Relaxed structures from a DFT study of Au on La's site in LaAlO3 (R-3c)

They can include metastable forms and reference structures, such as a clean host or a free molecule. Learned potentials proposed many of the starting structures, and made any amorphous part.

A periodic cell (Al16AuLa15O48, charge -2), relaxed in HSE06:
80
Lattice="-5.3688 3.0997 8.7405 -5.3688 -3.0997 -8.7405 0 -6.1993 8.7405" pbc="T T T"
Al -5.367 -3.106 -8.72
Au -5.375 -3.126 -5.46
Al -5.368 -6.179 -4.373
Al -8.027 -1.57 -4.374
Al -2.707 -1.572 -4.374
O -5.186 -4.72 -3.173
O -6.838 -2.447 -3.19
O -4.049 -2.153 -3.172
Al -5.366 -3.107 -2.198
La -5.377 -6.2 -1.089
O -6.629 -4.038 -1.08
O -3.941 -3.716 -1.055
La -8.05 -1.555 -1.089
O -5.559 -1.556 -1.072
La -2.678 -1.561 -1.087
Al -5.36 -0.001 0.005
O -5.193 -7.692 1.002
O -9.42 -0.955 0.998
O -1.477 -0.662 1.003
O -6.811 -5.587 1.093
O -4.117 -5.26 1.113
O -7.851 -3.103 1.103
La -5.37 -3.111 1.095
O -2.479 -3.124 1.107
O -4.118 -0.961 1.096
O -6.783 -0.609 1.11
Al -5.369 -6.234 2.197
Al -8.075 -1.543 2.197
Al -2.658 -1.544 2.196
O -6.661 -7.079 3.273
O -3.909 -6.768 3.29
La -8.039 -4.677 3.284
O -5.562 -4.653 3.283
La -2.675 -4.641 3.284
O -9.274 -2.549 3.276
O -3.935 -2.502 3.278
O -6.612 -2.169 3.288
O -1.279 -2.212 3.29
O -8.177 -0.01 3.284
La -5.39 -0.001 3.28
O -2.935 -0.006 3.279
Al -5.366 -3.108 4.383
La -5.367 -6.275 5.429
O -9.492 -4.058 5.45
La -8.108 -1.529 5.429
La -2.629 -1.525 5.428
O -7.854 -6.191 5.466
O -2.478 -6.207 5.459
O -4.135 -4.074 5.465
O -6.813 -3.686 5.476
O -1.446 -3.721 5.466
O -5.141 -1.558 5.468
O -6.784 0.596 5.453
O -4.111 0.937 5.47
Al -2.693 -4.66 6.557
Al -8.052 -4.647 6.559
Al -5.36 -0.014 6.558
O -9.31 -5.592 7.627
O -3.931 -5.609 7.645
O -1.252 -5.271 7.636
O -8.264 -3.106 7.649
O -6.621 -0.955 7.641
O -5.553 1.541 7.634
O -6.616 -5.255 7.663
La -5.366 -3.105 7.651
O -2.885 -3.11 7.653
O -3.935 -0.612 7.661
Al -8.051 -1.567 8.745
Al -2.693 -1.554 8.746
O -5.136 -4.655 9.837
O -6.811 -2.529 9.821
O -4.13 -2.142 9.843
La -8.108 -4.694 9.875
La -2.631 -4.691 9.877
La -5.362 0.054 9.876
Al -5.369 -3.107 10.922
O -6.621 -4.046 12.01
O -3.944 -3.711 12.034
O -5.571 -1.559 12.016
La -5.368 -3.112 14.205

A periodic cell (Al16AuLa15O48, charge -3, net moment 1 μB), relaxed in HSE06 with forces of up to 0.11 eV/Å left:
80
Lattice="-5.3688 3.0997 8.7405 -5.3688 -3.0997 -8.7405 0 -6.1993 8.7405" pbc="T T T"
Al -5.367 -3.105 -8.713
Au -5.374 -3.117 -5.46
Al -8.029 -1.562 -4.374
O -6.852 -2.407 -3.155
O -5.209 -4.748 -3.144
O -4.01 -2.155 -3.139
Al -5.366 -3.106 -2.205
La -5.385 -6.202 -1.088
O -6.645 -4.024 -1.09
O -3.953 -3.738 -1.062
La -8.049 -1.551 -1.089
O -5.54 -1.559 -1.072
La -2.671 -1.564 -1.087
Al -5.355 0.001 0
O -5.209 -7.658 0.966
O -9.381 -0.945 0.968
O -1.491 -0.697 0.974
O -6.8 -5.563 1.072
O -4.109 -5.259 1.119
O -7.86 -3.1 1.099
La -5.371 -3.11 1.098
O -2.502 -3.122 1.075
O -4.112 -0.946 1.095
O -6.765 -0.625 1.094
Al -5.373 -6.225 2.197
Al -2.662 -1.555 2.195
Al -8.067 -1.54 2.198
O -6.744 -6.941 3.267
O -3.906 -6.763 3.29
La -8.033 -4.684 3.282
O -5.543 -4.645 3.281
La -2.667 -4.626 3.282
O -9.281 -2.55 3.271
O -3.97 -2.489 3.256
O -1.377 -2.381 3.292
O -6.622 -2.201 3.283
O -8.007 -0.01 3.287
La -5.403 -0.005 3.282
O -2.936 -0.012 3.285
Al -5.367 -3.108 4.38
Al -0.007 -3.087 4.368
Al -8.065 1.528 4.366
La -5.369 -6.295 5.408
O -9.48 -4.046 5.448
La -8.125 -1.516 5.408
La -2.608 -1.517 5.406
O -7.874 -6.182 5.479
O -2.482 -6.201 5.455
O -4.128 -4.069 5.457
O -6.807 -3.683 5.485
O -1.43 -3.742 5.498
O -5.137 -1.555 5.46
O -6.767 0.617 5.474
O -4.106 0.932 5.474
Al -2.696 -4.664 6.561
Al -8.052 -4.642 6.564
Al -5.356 -0.016 6.561
O -9.322 -5.579 7.624
O -3.94 -5.605 7.635
O -1.268 -5.291 7.646
O -6.626 -0.96 7.631
O -5.534 1.534 7.645
O -6.62 -5.257 7.665
O -8.26 -3.111 7.657
La -5.366 -3.104 7.652
O -2.888 -3.114 7.659
O -3.943 -0.623 7.664
Al -8.053 -1.572 8.741
Al -2.698 -1.551 8.743
O -5.135 -4.651 9.833
O -6.808 -2.523 9.825
La -8.125 -4.706 9.893
La -2.609 -4.701 9.896
O -4.126 -2.14 9.853
La -5.365 0.079 9.897
Al -5.367 -3.107 10.924
O -6.622 -4.02 12.014
O -3.968 -3.733 12.042
O -5.542 -1.579 12.034
La -5.368 -3.111 14.208

A periodic cell (Al16AuLa15O48, charge -4), relaxed in HSE06:
80
Lattice="-5.3688 3.0997 8.7405 -5.3688 -3.0997 -8.7405 0 -6.1993 8.7405" pbc="T T T"
Al -5.367 -3.099 -8.714
Au -5.378 -3.117 -5.466
Al -8.027 -1.556 -4.384
O -5.227 -4.773 -3.114
O -6.875 -2.375 -3.119
O -3.986 -2.14 -3.115
Al -5.366 -3.1 -2.217
La -5.388 -6.198 -1.096
O -6.641 -4.011 -1.085
O -3.953 -3.745 -1.077
O -5.525 -1.559 -1.072
La -2.671 -1.567 -1.096
La -8.048 -1.545 -1.095
O -5.225 -7.623 0.922
O -9.354 -0.942 0.929
O -1.518 -0.715 0.923
O -6.805 -5.544 1.067
O -4.122 -5.249 1.106
O -7.866 -3.093 1.092
La -5.37 -3.098 1.091
O -2.523 -3.118 1.056
O -4.12 -0.937 1.099
O -6.765 -0.624 1.071
Al -5.375 -6.222 2.192
Al -2.662 -1.552 2.189
Al -8.068 -1.531 2.193
O -6.776 -6.868 3.269
O -3.884 -6.732 3.273
La -8.034 -4.683 3.275
O -5.526 -4.634 3.271
La -2.668 -4.625 3.275
O -9.26 -2.574 3.271
O -3.976 -2.48 3.251
O -1.417 -2.458 3.274
O -6.618 -2.212 3.261
O -7.924 -0.006 3.281
La -5.402 -0.002 3.272
O -2.966 -0.01 3.28
Al -5.368 -3.102 4.375
Al -0.01 -3.082 4.361
Al -8.066 1.532 4.357
La -5.37 -6.328 5.375
O -2.484 -6.195 5.443
La -8.164 -1.493 5.373
La -2.574 -1.483 5.369
O -7.893 -6.172 5.477
O -4.139 -4.068 5.46
O -9.487 -4.039 5.45
O -6.819 -3.668 5.469
O -1.437 -3.745 5.492
O -5.135 -1.549 5.451
O -6.765 0.632 5.483
O -4.113 0.94 5.457
Al -2.699 -4.662 6.557
Al -8.053 -4.631 6.559
Al -5.351 -0.014 6.556
O -9.321 -5.567 7.621
O -3.93 -5.604 7.636
O -6.611 -5.257 7.643
O -1.263 -5.298 7.626
La -5.368 -3.1 7.645
O -6.617 -0.957 7.634
O -3.935 -0.622 7.643
O -5.518 1.539 7.636
O -8.254 -3.109 7.655
O -2.884 -3.112 7.658
Al -5.35 -6.192 8.731
Al -8.054 -1.571 8.733
Al -2.703 -1.543 8.734
O -5.134 -4.641 9.819
O -6.821 -2.52 9.832
O -4.142 -2.123 9.836
La -8.16 -4.716 9.914
La -2.578 -4.718 9.92
La -5.363 0.129 9.92
Al -5.368 -3.102 10.915
O -6.614 -4.005 12.021
O -3.972 -3.739 12.028
O -5.524 -1.585 12.039
La -5.366 -3.101 14.199

A periodic cell (Al16AuLa15O48, charge +1, net moment 1 μB), relaxed in HSE06:
80
Lattice="-5.3688 3.0997 8.7405 -5.3688 -3.0997 -8.7405 0 -6.1993 8.7405" pbc="T T T"
Au -4.925 -3.871 -5.466
Al -8.012 -1.568 -4.392
O -5.197 -4.463 -3.551
O -6.823 -2.314 -3.155
O -4.072 -2.039 -3.137
Al -5.357 -3.031 -2.211
O -6.599 -4.096 -1.197
O -3.94 -3.861 -1.194
La -8.026 -1.552 -1.156
La -2.691 -1.539 -1.097
La -5.384 -6.224 -1.036
O -5.51 -1.641 -0.943
Al -5.376 -0.001 0.001
O -7.928 -2.995 0.949
O -1.566 -0.59 0.948
O -5.32 -7.643 0.962
O -2.564 -3.061 1.039
O -6.782 -5.424 1.143
O -4.103 -5.283 1.087
La -5.323 -3.136 1.078
O -6.89 -0.509 1.108
O -4.195 -0.873 1.199
O -9.638 -0.832 1.358
Al -7.924 -1.596 2.122
Al -2.68 -1.487 2.149
Al -5.376 -6.245 2.204
O -1.08 -2.095 3.134
O -3.925 -6.845 3.225
O -6.56 -2.208 3.171
O -6.717 -6.969 3.274
La -7.968 -4.795 3.275
O -5.446 -4.66 3.323
La -2.74 -4.699 3.276
O -9.228 -2.62 3.275
O -3.821 -2.498 3.32
La -5.303 0.021 3.274
O -2.846 -0.027 3.329
O -8.383 -0.113 3.414
Al -2.743 -7.722 4.401
Al -5.342 -3.098 4.368
La -5.384 -6.23 5.428
O -8.02 -6.136 5.407
O -2.51 -6.101 5.352
O -6.839 -3.709 5.422
O -1.483 -3.582 5.444
O -5.271 -1.509 5.386
La -2.697 -1.477 5.444
O -6.802 0.69 5.511
O -4.109 0.909 5.467
O -4.149 -3.963 5.557
O -9.551 -3.926 5.607
La -7.961 -1.569 5.564
Al -5.353 -0.016 6.548
Al -8.056 -4.665 6.577
Al -2.682 -4.645 6.55
O -6.581 -5.375 7.53
O -1.197 -5.346 7.495
O -3.91 -5.631 7.645
La -5.331 -3.17 7.645
O -6.611 -0.956 7.646
O -3.932 -0.743 7.572
O -9.264 -5.636 7.749
O -8.134 -3.171 7.726
O -5.432 1.477 7.746
O -2.798 -3.191 7.762
Al -8.051 -1.573 8.745
Al -2.672 -1.557 8.717
Al -0.066 -6.176 8.763
O -5.229 -4.586 9.732
La -5.403 -0.092 9.731
La -2.657 -4.652 9.869
La -8.116 -4.606 9.856
O -6.795 -2.389 9.906
O -4.105 -2.131 9.875
Al -5.387 -3.124 10.925
O -6.669 -4.142 11.971
O -3.985 -3.817 11.973
O -5.555 -1.626 12.124
Al -5.395 -0.136 13.17
La -5.36 -3.163 14.223

A periodic cell (Al16AuLa15O48, charge +2), relaxed in DD-RSH-CAM:
80
Lattice="-5.3688 3.0997 8.7405 -5.3688 -3.0997 -8.7405 0 -6.1993 8.7405" pbc="T T T"
Al -5.368 -3.097 -8.722
Au -5.366 -3.097 -4.67
O -5.008 -4.523 -3.357
O -6.784 -2.688 -3.356
O -4.307 -2.071 -3.36
Al -5.367 -3.1 -1.949
O -6.578 -4.105 -1.073
O -3.891 -3.643 -1.073
O -5.629 -1.553 -1.069
La -5.349 -6.276 -1.042
La -8.13 -1.527 -1.04
La -2.624 -1.49 -1.039
Al -8.046 -4.67 0.027
Al -2.671 -4.635 0.027
Al -5.387 0.003 0.027
O -5.155 -7.676 0.929
O -9.442 -0.986 0.937
O -1.505 -0.62 0.934
O -4.131 -5.215 1.074
O -7.827 -3.107 1.07
O -4.148 -0.966 1.076
O -6.831 -5.647 1.227
La -5.37 -3.1 1.178
O -2.426 -3.087 1.222
O -6.84 -0.561 1.225
Al -5.295 -6.283 2.178
Al -8.163 -1.571 2.179
Al -2.645 -1.444 2.179
O -3.818 -6.74 3.198
La -2.703 -4.659 3.25
La -8.05 -4.626 3.25
O -9.298 -2.622 3.201
O -2.989 0.058 3.208
O -6.33 -7.513 3.343
O -5.542 -4.698 3.328
O -3.899 -2.457 3.323
O -6.663 -2.154 3.322
O -1.063 -1.72 3.347
O -8.709 -0.064 3.347
La -5.35 -0.009 3.251
Al -2.7 -7.689 4.326
Al -10.68 -3.115 4.325
Al -2.724 1.507 4.327
Al -5.368 -3.1 4.392
O -7.801 -6.263 5.403
O -1.412 -3.613 5.401
O -6.898 0.59 5.408
O -2.535 -6.201 5.454
La -5.389 -6.055 5.511
O -9.477 -3.997 5.46
O -4.09 -3.971 5.493
O -6.763 -3.771 5.492
La -7.919 -1.61 5.509
O -5.254 -1.551 5.486
La -2.802 -1.638 5.506
O -4.09 0.908 5.463
Al -8.052 -4.656 6.559
Al -2.681 -4.645 6.559
Al -5.375 0 6.559
O -9.317 -5.587 7.566
O -3.955 -5.581 7.641
O -1.242 -5.275 7.565
O -8.223 -3.088 7.644
O -3.93 -0.639 7.642
O -5.546 1.555 7.574
O -6.645 -5.289 7.674
La -5.365 -3.101 7.734
O -2.835 -3.115 7.675
O -6.626 -0.906 7.67
La -8.09 -4.658 9.824
La -2.665 -4.68 9.827
O -5.161 -4.641 9.825
O -6.809 -2.506 9.828
O -4.133 -2.147 9.829
La -5.352 0.029 9.825
Al -5.369 -3.099 10.911
O -6.611 -4.11 12
O -3.876 -3.674 12
O -5.62 -1.524 12.003
La -5.369 -3.104 14.212

A periodic cell (Al16AuLa15O48, charge +1, net moment 1 μB), relaxed in DD-RSH-CAM:
80
Lattice="-5.3688 3.0997 8.7405 -5.3688 -3.0997 -8.7405 0 -6.1993 8.7405" pbc="T T T"
Au -4.923 -2.331 -5.466
Al -5.378 -6.163 -4.393
O -4.28 -2.265 -3.558
O -5.323 -4.763 -3.159
O -6.936 -2.51 -3.136
Al -5.44 -3.136 -2.217
La -5.388 -6.184 -1.159
O -3.903 -3.682 -1.2
O -5.433 -1.5 -1.184
La -8.062 -1.568 -1.095
O -6.581 -3.967 -0.96
La -2.659 -1.56 -1.033
O -4.189 -5.373 0.948
O -9.441 -1.063 0.945
O -1.461 -0.793 0.967
O -6.8 -0.699 1.05
O -6.853 -5.72 1.107
O -2.651 -3.167 1.132
La -5.368 -3.049 1.069
O -4.112 -0.914 1.086
O -7.891 -3.198 1.184
O -5.188 -7.94 1.367
Al -5.401 -6.065 2.116
Al -8.119 -1.588 2.149
Al -2.646 -1.542 2.202
O -8.395 0.106 3.138
O -5.559 -4.591 3.174
O -2.853 0.004 3.233
O -3.853 -6.677 3.274
La -8.111 -4.613 3.271
La -2.599 -4.505 3.275
O -9.304 -2.471 3.316
O -3.994 -2.402 3.31
O -1.359 -2.358 3.274
O -6.679 -2.08 3.319
La -5.305 -0.033 3.278
O -6.445 -7.219 3.411
Al -5.389 -3.088 4.367
Al -2.682 1.472 4.401
O -4.109 -4.075 5.421
O -1.415 -3.881 5.417
O -6.795 -3.816 5.395
La -8.121 -1.609 5.44
La -2.658 -1.56 5.427
O -6.894 0.503 5.442
O -4.19 0.864 5.364
O -7.94 -6.24 5.5
O -9.47 -4.02 5.464
O -5.233 -1.616 5.546
O -2.555 -6.315 5.6
La -5.41 -6.12 5.565
Al -8.055 -4.639 6.546
Al -5.38 -0.013 6.549
Al -2.676 -4.656 6.576
O -2.803 -3.033 7.543
O -5.511 1.614 7.51
O -6.617 -5.265 7.645
O -8.142 -3.051 7.576
La -5.331 -3.04 7.645
O -3.919 -0.592 7.645
O -9.316 -5.456 7.734
O -3.936 -5.48 7.713
O -1.234 -5.223 7.748
O -6.59 -0.846 7.747
Al -5.356 -6.197 8.743
Al -2.687 -1.567 8.741
Al -8.06 -1.547 8.714
Al -5.361 3.019 8.766
La -7.961 -4.647 9.725
O -4.15 -2.241 9.743
La -2.7 -4.738 9.85
O -5.273 -4.695 9.894
O -6.841 -2.497 9.869
La -5.387 0.016 9.863
Al -5.346 -3.114 10.923
O -3.828 -3.726 11.97
O -5.449 -1.562 11.981
O -6.563 -4.013 12.116
Al -7.918 -4.612 13.173
La -5.322 -3.076 14.221

A periodic cell (Al16AuLa15O48), relaxed in DD-RSH-CAM:
80
Lattice="-5.3688 3.0997 8.7405 -5.3688 -3.0997 -8.7405 0 -6.1993 8.7405" pbc="T T T"
Au -4.979 -3.773 -5.467
Al -8.011 -1.564 -4.395
O -5.193 -4.429 -3.559
O -6.834 -2.301 -3.138
O -4.074 -2.01 -3.123
Al -5.354 -3.029 -2.219
O -6.595 -4.091 -1.197
O -3.928 -3.859 -1.207
La -8.033 -1.552 -1.143
La -2.682 -1.544 -1.098
La -5.377 -6.219 -1.049
O -5.506 -1.644 -0.935
Al -5.382 -0.007 0.006
O -5.328 -7.628 0.945
O -7.934 -2.994 0.923
O -1.588 -0.574 0.929
O -2.562 -3.053 1.027
O -6.784 -5.418 1.142
O -4.105 -5.269 1.082
La -5.338 -3.134 1.082
O -6.916 -0.537 1.13
O -4.202 -0.871 1.202
O -9.668 -0.817 1.365
Al -2.674 -1.482 2.148
Al -5.38 -6.243 2.204
Al -7.989 -1.646 2.177
O -1.081 -2.071 3.113
O -3.916 -6.831 3.217
O -6.54 -2.209 3.169
O -6.705 -6.987 3.275
La -7.983 -4.766 3.272
O -5.435 -4.661 3.331
La -2.724 -4.688 3.274
O -9.153 -2.751 3.277
O -3.822 -2.496 3.313
La -5.315 0.016 3.275
O -2.862 -0.026 3.331
O -8.397 -0.101 3.433
Al -2.748 -7.724 4.401
Al -5.334 -3.096 4.369
O -2.514 -6.093 5.346
La -5.395 -6.222 5.418
O -8.025 -6.132 5.407
O -6.819 -3.711 5.443
O -1.444 -3.573 5.417
O -5.269 -1.504 5.377
La -2.671 -1.481 5.426
La -7.989 -1.587 5.523
O -6.811 0.69 5.521
O -4.119 0.918 5.468
O -9.548 -3.924 5.63
O -4.132 -3.948 5.556
Al -2.673 -4.641 6.544
Al -8.055 -4.666 6.584
Al -5.355 -0.021 6.551
O -6.589 -5.392 7.538
O -1.193 -5.35 7.482
O -3.911 -5.627 7.645
La -5.331 -3.164 7.644
O -6.603 -0.968 7.646
O -3.924 -0.752 7.556
O -9.268 -5.636 7.748
O -8.126 -3.18 7.736
O -2.774 -3.19 7.751
O -5.431 1.469 7.756
Al -8.045 -1.574 8.741
Al -2.67 -1.557 8.708
Al -0.069 -6.176 8.768
O -5.252 -4.594 9.734
O -4.114 -2.15 9.848
La -5.374 -0.078 9.772
La -8.128 -4.633 9.87
La -2.658 -4.641 9.877
O -6.802 -2.391 9.913
Al -5.392 -3.128 10.922
O -6.668 -4.139 11.978
O -3.987 -3.822 11.962
O -5.56 -1.641 12.121
Al -5.319 -0.104 13.112
La -5.361 -3.148 14.213

A periodic cell (Al16AuLa15O48, charge -1, net moment 1 μB), relaxed in DD-RSH-CAM with forces of up to 0.13 eV/Å left:
80
Lattice="-5.3688 3.0997 8.7405 -5.3688 -3.0997 -8.7405 0 -6.1993 8.7405" pbc="T T T"
Au -5.138 -3.552 -5.433
Al -8.016 -1.563 -4.38
Al -2.734 -1.547 -4.355
O -5.142 -4.623 -3.315
O -6.815 -2.42 -3.211
O -4.051 -2.101 -3.133
Al -5.363 -3.074 -2.197
La -5.372 -6.208 -1.068
O -6.63 -4.061 -1.143
O -3.959 -3.736 -1.053
La -8.053 -1.547 -1.102
La -2.684 -1.543 -1.085
O -5.582 -1.565 -1.034
Al -8.046 -4.655 -0.005
Al -5.369 0.003 0.014
Al -0.017 -0.003 0.025
O -5.214 -7.708 1.034
O -1.49 -0.642 0.996
O -6.776 -5.565 1.059
O -4.086 -5.297 1.117
O -7.811 -3.085 1.065
La -5.346 -3.132 1.091
O -2.483 -3.123 1.132
O -9.481 -0.97 1.071
O -4.13 -0.956 1.098
O -6.812 -0.572 1.154
Al -5.38 -6.242 2.207
Al -8.042 -1.586 2.18
Al -2.668 -1.511 2.178
O -5.543 -4.604 3.25
O -6.716 -6.996 3.267
O -3.955 -6.754 3.329
La -8.016 -4.712 3.282
La -2.721 -4.663 3.289
O -9.243 -2.638 3.255
O -3.901 -2.467 3.3
O -6.614 -2.116 3.308
O -1.207 -2.062 3.276
O -8.387 -0.002 3.303
La -5.343 0.025 3.275
O -2.92 0.029 3.258
Al -5.356 -3.097 4.381
La -5.391 -6.26 5.436
O -2.451 -6.185 5.449
La -2.652 -1.503 5.442
O -6.78 0.589 5.41
O -7.896 -6.192 5.485
O -9.513 -4.052 5.481
O -4.123 -4.068 5.452
O -6.805 -3.717 5.469
O -1.44 -3.661 5.454
La -8.036 -1.559 5.471
O -5.165 -1.571 5.491
O -4.092 0.9 5.477
Al -8.059 -4.655 6.569
Al -2.689 -4.649 6.551
Al -5.362 -0.015 6.553
O -3.944 -5.606 7.631
O -1.25 -5.254 7.627
O -8.248 -3.103 7.639
O -6.642 -0.927 7.633
O -5.55 1.546 7.619
O -9.312 -5.59 7.663
O -6.629 -5.266 7.671
La -5.355 -3.123 7.655
O -2.887 -3.11 7.654
O -3.949 -0.618 7.683
Al -8.049 -1.568 8.748
O -5.134 -4.649 9.832
O -6.778 -2.508 9.795
La -5.372 -0.017 9.828
La -8.116 -4.668 9.862
La -2.626 -4.672 9.872
O -4.095 -2.15 9.874
Al -5.382 -3.112 10.922
O -6.682 -4.077 11.964
O -5.627 -1.555 12.019
O -4.004 -3.716 12.07
Al -5.35 -0.042 13.115
La -5.357 -3.137 14.219

A periodic cell (Al16AuLa15O48, charge -2), relaxed in DD-RSH-CAM:
80
Lattice="-5.3688 3.0997 8.7405 -5.3688 -3.0997 -8.7405 0 -6.1993 8.7405" pbc="T T T"
Al -5.368 -3.106 -8.721
Au -5.374 -3.124 -5.46
Al -5.37 -6.18 -4.373
Al -8.028 -1.567 -4.374
Al -2.706 -1.573 -4.375
O -5.196 -4.718 -3.176
O -6.833 -2.441 -3.193
O -4.046 -2.162 -3.175
Al -5.366 -3.106 -2.197
La -5.376 -6.2 -1.088
O -6.632 -4.032 -1.08
O -3.943 -3.723 -1.057
La -8.05 -1.558 -1.089
O -5.551 -1.554 -1.075
La -2.677 -1.561 -1.088
Al -5.359 -0.001 0.004
O -5.202 -7.694 1.005
O -9.418 -0.949 1.001
O -1.471 -0.67 1.006
O -6.808 -5.58 1.09
O -4.113 -5.266 1.111
O -7.86 -3.103 1.104
La -5.371 -3.111 1.094
O -2.488 -3.125 1.106
O -4.114 -0.954 1.096
O -6.779 -0.615 1.106
Al -5.37 -6.233 2.197
Al -8.073 -1.542 2.197
Al -2.658 -1.546 2.196
O -6.673 -7.059 3.273
O -3.914 -6.775 3.29
La -8.038 -4.676 3.284
O -5.553 -4.651 3.282
La -2.675 -4.643 3.283
O -9.28 -2.539 3.277
O -3.94 -2.495 3.28
O -6.615 -2.176 3.288
O -1.291 -2.233 3.29
O -8.152 -0.009 3.283
La -5.391 -0.001 3.281
O -2.923 -0.006 3.279
Al -5.367 -3.108 4.384
La -5.367 -6.276 5.426
La -8.106 -1.529 5.427
La -2.633 -1.525 5.429
O -7.863 -6.19 5.47
O -2.487 -6.208 5.461
O -9.488 -4.051 5.451
O -4.13 -4.067 5.465
O -6.81 -3.695 5.475
O -1.443 -3.728 5.467
O -5.15 -1.558 5.469
O -6.779 0.603 5.456
O -4.108 0.931 5.469
Al -2.693 -4.661 6.558
Al -8.052 -4.646 6.56
Al -5.359 -0.015 6.559
O -9.312 -5.585 7.629
O -3.934 -5.601 7.646
O -1.257 -5.276 7.637
O -8.256 -3.105 7.648
O -6.624 -0.948 7.642
O -5.545 1.541 7.634
O -6.62 -5.26 7.663
La -5.367 -3.102 7.651
O -2.878 -3.109 7.652
O -3.938 -0.618 7.661
Al -8.05 -1.568 8.745
Al -2.693 -1.553 8.745
O -5.145 -4.655 9.837
O -6.807 -2.523 9.821
O -4.126 -2.151 9.842
La -8.11 -4.692 9.878
La -2.63 -4.69 9.878
La -5.363 0.051 9.875
Al -5.369 -3.107 10.921
O -6.622 -4.038 12.012
O -3.949 -3.717 12.033
O -5.562 -1.559 12.015
La -5.369 -3.112 14.205

A periodic cell (Al16AuLa15O48, charge -3, net moment 1 μB), relaxed in DD-RSH-CAM:
80
Lattice="-5.3688 3.0997 8.7405 -5.3688 -3.0997 -8.7405 0 -6.1993 8.7405" pbc="T T T"
Al -5.367 -3.105 -8.713
Au -5.373 -3.115 -5.46
Al -8.029 -1.562 -4.375
O -6.846 -2.403 -3.16
O -5.216 -4.746 -3.149
O -4.009 -2.162 -3.143
Al -5.366 -3.106 -2.205
La -5.384 -6.202 -1.087
O -6.647 -4.018 -1.088
O -3.958 -3.744 -1.061
La -8.048 -1.552 -1.091
O -5.532 -1.56 -1.071
La -2.672 -1.563 -1.087
Al -5.354 -0.002 0
O -5.216 -7.66 0.97
O -9.379 -0.938 0.972
O -1.484 -0.702 0.979
O -6.795 -5.554 1.071
O -4.108 -5.265 1.119
O -7.866 -3.099 1.099
La -5.372 -3.11 1.099
O -2.513 -3.122 1.075
O -4.108 -0.942 1.095
O -6.76 -0.635 1.093
Al -5.373 -6.226 2.198
Al -2.662 -1.554 2.197
Al -8.067 -1.54 2.199
O -6.746 -6.938 3.267
O -3.906 -6.764 3.29
La -8.033 -4.682 3.283
O -5.535 -4.644 3.28
La -2.667 -4.63 3.28
O -9.281 -2.549 3.271
O -3.974 -2.483 3.255
O -1.38 -2.384 3.293
O -6.625 -2.208 3.282
O -8.004 -0.01 3.286
La -5.403 -0.004 3.282
O -2.937 -0.012 3.285
Al -5.367 -3.108 4.379
Al -0.006 -3.087 4.367
Al -8.065 1.528 4.365
La -5.366 -6.303 5.403
O -9.478 -4.04 5.448
La -8.131 -1.515 5.403
La -2.604 -1.509 5.403
O -7.884 -6.182 5.48
O -2.488 -6.203 5.455
O -4.121 -4.06 5.457
O -1.425 -3.751 5.498
O -6.801 -3.692 5.485
O -5.146 -1.555 5.461
O -6.761 0.626 5.475
O -4.102 0.928 5.474
Al -2.694 -4.666 6.561
Al -8.054 -4.642 6.564
Al -5.355 -0.015 6.561
O -9.327 -5.572 7.623
O -3.944 -5.598 7.635
O -1.27 -5.298 7.645
O -6.631 -0.952 7.631
O -5.527 1.535 7.644
O -6.625 -5.265 7.666
O -8.253 -3.111 7.657
La -5.366 -3.102 7.652
O -2.88 -3.114 7.659
O -3.947 -0.629 7.664
Al -8.055 -1.571 8.741
Al -2.696 -1.55 8.743
O -5.144 -4.651 9.833
O -6.803 -2.514 9.825
La -8.132 -4.706 9.898
La -2.604 -4.707 9.9
O -4.121 -2.149 9.852
La -5.362 0.084 9.901
Al -5.367 -3.108 10.925
O -6.625 -4.013 12.015
O -3.972 -3.739 12.044
O -5.535 -1.58 12.036
La -5.368 -3.112 14.206

A periodic cell (Al16AuLa15O48, charge -4), relaxed in DD-RSH-CAM:
80
Lattice="-5.3688 3.0997 8.7405 -5.3688 -3.0997 -8.7405 0 -6.1993 8.7405" pbc="T T T"
Al -5.367 -3.099 -8.717
Au -5.378 -3.116 -5.466
Al -8.029 -1.554 -4.383
O -5.235 -4.775 -3.112
O -6.873 -2.369 -3.117
O -3.982 -2.146 -3.114
Al -5.365 -3.1 -2.214
La -5.387 -6.195 -1.097
O -6.645 -4.004 -1.084
O -3.955 -3.748 -1.076
O -5.516 -1.558 -1.072
La -2.669 -1.566 -1.098
La -8.047 -1.542 -1.094
O -5.233 -7.622 0.921
O -9.35 -0.937 0.928
O -1.515 -0.723 0.921
O -6.804 -5.538 1.067
O -4.118 -5.256 1.104
O -7.874 -3.093 1.091
La -5.372 -3.103 1.09
O -2.534 -3.119 1.057
O -4.117 -0.934 1.098
O -6.758 -0.632 1.072
Al -5.375 -6.219 2.191
Al -2.664 -1.554 2.188
Al -8.066 -1.532 2.192
O -6.779 -6.861 3.269
O -3.884 -6.734 3.272
La -8.033 -4.681 3.275
O -5.519 -4.633 3.269
La -2.667 -4.622 3.276
O -9.26 -2.572 3.272
O -3.981 -2.474 3.25
O -1.419 -2.463 3.274
O -6.619 -2.215 3.261
O -7.917 -0.005 3.281
La -5.401 0.002 3.273
O -2.964 -0.01 3.279
Al -5.368 -3.102 4.374
Al -0.011 -3.086 4.362
Al -8.064 1.532 4.358
La -5.37 -6.331 5.374
O -2.492 -6.196 5.445
La -8.168 -1.494 5.372
La -2.572 -1.484 5.367
O -7.903 -6.171 5.477
O -4.135 -4.062 5.46
O -9.485 -4.034 5.451
O -1.433 -3.755 5.492
O -6.815 -3.677 5.468
O -5.146 -1.549 5.45
O -6.76 0.636 5.483
O -4.109 0.934 5.458
Al -2.699 -4.663 6.557
Al -8.053 -4.631 6.559
Al -5.351 -0.014 6.556
O -9.325 -5.559 7.621
O -3.934 -5.596 7.637
O -6.614 -5.261 7.643
O -1.265 -5.302 7.625
La -5.364 -3.097 7.645
O -6.621 -0.949 7.635
O -3.938 -0.627 7.643
O -5.51 1.539 7.635
O -8.244 -3.108 7.655
O -2.874 -3.112 7.657
Al -5.35 -6.192 8.731
Al -8.054 -1.57 8.733
Al -2.703 -1.543 8.734
O -5.145 -4.641 9.821
O -6.818 -2.513 9.834
O -4.136 -2.132 9.837
La -8.162 -4.719 9.915
La -2.579 -4.721 9.921
La -5.364 0.129 9.922
Al -5.368 -3.102 10.916
O -6.617 -3.998 12.022
O -3.974 -3.742 12.028
O -5.517 -1.586 12.039
La -5.368 -3.104 14.199
